How well do first-principles methods describe C10H24Ga2I6P2 (P-1)?

Volume
- calculated, r2SCAN+rVV10: 14.56 Å³/atom
- measured: 14.84 Å³/atom (120 K, diffraction)